First-principles data

With PBEsol+DMFT at 600 K with a fixed double counting, paramagnetic, we obtain for Ti3C2N (Immm) a paramagnet's gap by DMFT of 0.0 eV, a mass enhancement by DMFT of 1.10, an electronic heat capacity coefficient γ by DMFT, per formula unit of 3.9 mJ/(mol K²), a largest instantaneous local moment along one axis by DMFT of 1.48 μB and a paramagnet's largest lasting local moment along one axis by DMFT of 0.07 μB.

Calculations on hexagonal molybdenum ditelluride with the RPA on the volume (on r2SCAN's orbitals) yield a volume by the RPA of 25.68 Å³ per atom. In experiments on it, the volume is 24.96 Å³/atom (diffraction).

With HSE06, we obtain for K2BaSb2O7 (I4/mmm) a calculated least direct gap of 2.07 eV.

Calculations on MgSn2O3 (Pnma) with HSE06 yield a volume of 15.8 Å³/atom.

With HSE06, we obtain for orthorhombic copper zinc silicon sulfide a calculated band gap of 2.72 eV. Experimentally, it has a band gap of 2.94 eV (orthorhombic, wurtzite-derived).

With HSE06, we obtain for Mg2WO5 (Cmcm) a calculated least direct gap of 4.29 eV.

With r²SCAN, we obtain for CaPbTi2O6 (R3) a density of 6.11 g/cm³, an energy above competing phases of 30 meV/atom and a cohesive energy of 6.10 eV/atom.

Calculations on LaTi6O12(10-1) surface (C2/m) with r²SCAN yield a work function of 2.94 eV.

Calculations on Mn3Ga4 (C2/m) with PBEsol+DMFT at 600 K with a fixed double counting, paramagnetic yield a paramagnet's gap by DMFT of 0.0 eV, a largest instantaneous local moment along one axis by DMFT of 3.23 μB and a paramagnet's largest lasting local moment along one axis by DMFT of 2.90 μB.

With diffusion Monte Carlo on cohesion (with LDA's fixed nodes, against r2SCAN), we obtain for Ba3Sr4O7 (R-3m) a correction by diffusion Monte Carlo to the cohesive energy of -0.04 eV per atom.

Calculations on TiV3(001) surface (P4/nmm) with r²SCAN yield a work function of 3.35 eV.

Calculations on Mo2Fe3Si (P6_3/mmc) with r²SCAN yield a magnetic moment of 1.23 μB/atom.

With r²SCAN, we obtain for Ti3Os (Fm-3m) a magnetic moment of 0.69 μB/atom.

With r2SCAN+rVV10, we obtain for EuHfF7 (P2_1/m) a volume of 16.0 Å³/atom.

Calculations on yttrium(III) selenide (Fddd) with r2SCAN+rVV10 yield a shear modulus of 29 GPa and a Young's modulus of 72 GPa.

Calculations on scandium(III) sulfide (R-3c) with diffusion Monte Carlo on cohesion (with LDA's fixed nodes, against r2SCAN) yield a correction by diffusion Monte Carlo to the cohesive energy of -0.09 eV per atom.

Calculations on YHfN2 (R-3m) with r²SCAN yield a volume of 12.9 Å³/atom.

Calculations on WFe2 (P63/mmc) with r²SCAN yield a shear modulus of 120 GPa and a Young's modulus of 306 GPa.

With HSE06, we obtain for MnC6O2N6H8 (C2/m) a calculated band gap of 5.13 eV.

Calculations on Ti4MoCo (Cmmm) with r²SCAN yield a largest atomic moment of 1.26 μB, a magnetisation of 0.40 T, a size of the spin polarisation at Fermi level of 10 % and a lead of parallel spins over the best other order of 34 meV per magnetic atom.

Calculations on Fe6GeB2(111) surface (C2/m) with r²SCAN yield a surface energy of 2.16 J/m2.

With r²SCAN, we obtain for alpha-zinc pyrovanadate a density of 3.95 g/cm³, an energy above competing phases of -20 meV/atom and a cohesive energy of 5.15 eV/atom.

With r2SCAN+DMFT at 600 K with a fixed double counting, paramagnetic, we obtain for MnNiSi2 (P2_1) a paramagnet's gap by DMFT of 0.0 eV, a largest instantaneous local moment along one axis by DMFT of 1.89 μB and a lasting local moment by DMFT of 0.60 μB.

With r²SCAN, we obtain for beta-MgMoO4 (C2/m) a bulk modulus of 94 GPa.

With r²SCAN, we obtain for Fe4Co8GaSi3 (Pm-3m) a density of 7.96 g/cm³, an energy above competing phases of -5 meV/atom, a cohesive energy of 4.97 eV/atom and a states at Fermi level of 0.16 per eV per atom.

Calculations on Sr2P2Se6 (P2_1/c) with HSE06 yield a magnetic moment of 0.00 μB/atom.

With r²SCAN, we obtain for SrCoN(100) surface (P4_2/mmc) a surface energy of 1.29 J/m2.

Calculations on Mn12Ge5(0001) surface (R32) with r²SCAN yield a surface energy of 1.47 J/m2.

With r2SCAN+DMFT at 600 K with U = 1 eV, J = 0.12 eV and a fixed double counting, we obtain for SrPd2Ge2 (I4/mmm) (u: 1.0, j: 0.12, double counting: fixed, bands: r2scan, kelvin: 600) a magnetic ions' share of the states at the poorer edge of the gap by DMFT, taken as 0 if there is no gap or a wide band sets it of 0.00 %.

Calculations on Lu3HgN (Pm-3m) with r²SCAN yield a shear modulus of 86 GPa and a Young's modulus of 204 GPa.

With HSE06, we obtain for SrSn3S4 (Pm) a calculated least direct gap of 1.18 eV.

With r²SCAN, we obtain for Ti5Ga3O (P6_3/mcm) a density of 5.94 g/cm³, an energy above competing phases of -16 meV/atom, a cohesive energy of 4.93 eV/atom and a states at Fermi level of 0.52 per eV per atom.